First-principles data

| compound | space group | case | functional | remark | result | experimental value |
|---|---|---|---|---|---|---|
| VPtSi | F-43m, No. 216 | - | rSCAN | - | mean density of states in a window of roughly ±0.2 eV centred on EF 0.636 states/eV per atom; average band velocity magnitude at EF 1.853 10⁵ m/s; spin polarisation near the Fermi level 100 %; highest spin moment of any atom 1.068 μB | - |
| TiAs | Fm-3m, No. 225 | -4.5% biaxial strain in (001), no Poisson relaxation | DFT (PBE) | - | calculated band gap Eg 0.00 eV | unstrained TiAs (P63/mmc): band gap = 0 eV (metallic, no gap) |
| Mg2SiGeO6 | R3 | +1.5% biaxial strain in the (0001) plane, other dimensions held | PBE0@PBE | - | calculated band gap Eg 7.20 eV | - |
| ordered Sc0.5Al0.5N | R-3m, No. 166 | - | DFT (PBEsol) | doubtful: it includes the strain energy of another functional's geometry | formation enthalpy -1.66 eV/atom | - |
| ordered GdSe0.5S0.5 | R-3m, No. 166 | - | DFT (r2SCAN) | doubtful: it includes the strain energy of another functional's geometry | formation enthalpy -2.14 eV/atom | - |
| TaMnNiAl | F-43m, No. 216 | cell parameters taken from TaMnIrAl | WC | - | mean density of states in a window of roughly ±0.2 eV centred on EF 0.797 states/eV per atom; average band velocity magnitude at EF 2.832 10⁵ m/s; highest spin moment of any atom 0.000 μB | - |
| Ga2PN | P-4m2, No. 115 | at a pressure of 2 GPa | DFT (PBE) | - | volume 15.7 Å³/atom | - |
| Sn2SiGeO8 | Imm2 | - | LAK | - | electron band mass 0.27 m0 | - |
| CaMgCuO3 | Imm2, No. 44 | at a pressure of 12 GPa | rSCAN | - | mean density of states in a window of roughly ±0.2 eV centred on EF 0.111 states/eV per atom | - |
| Zr2Ni3Si | P6_3/mmc, No. 194 | - | DFT (PBE) | - | lattice parameter a 5.025 angstrom; c-axis lattice parameter 7.805 angstrom | - |
| SnPbSi2Ge4 | Fmm2, No. 42 | - | rSCAN | - | mean density of states in a window of roughly ±0.2 eV centred on EF 0.022 states/eV per atom | - |
| B2 CoFe | Pm-3m | - | r2SCAN+rVV10 | - | mean density of states in a window of roughly ±0.2 eV centred on EF 0.338 states/eV per atom; average band velocity magnitude at EF 6.787 10⁵ m/s; spin polarisation near the Fermi level -21.23 %; highest spin moment of any atom 3.041 μB | ordered moment = 3 μB (B2, for Fe, ordered alloy, approximate value, polarised neutron diffraction) |
| Na2YAuCl6 | Fm-3m, No. 225 | at a pressure of 4 GPa | GLLB-SC | - | hole effective mass (harmonic mean over directions) 0.735 m0 | - |
| WHfS4 | P-6m2, No. 187 | - | MS2 | - | mean density of states in a window of roughly ±0.2 eV centred on EF 0.219 states/eV per atom | - |
| SnGeSiS6 | Cc, No. 9 | (001) plane strained biaxially by -1% | LAK | - | electron band mass 0.66 m0 | - |
| Mg2ZrSnO6 | I4/m | - | DFT (PBEsol) | - | mass density 4.860 g/cm3; average nearest-neighbor distance 2.080 angstrom; lattice parameter a 5.547 angstrom; c-axis lattice parameter 7.873 angstrom; mean distance between the magnesium site and the 8 closest atoms 2.555 angstrom | - |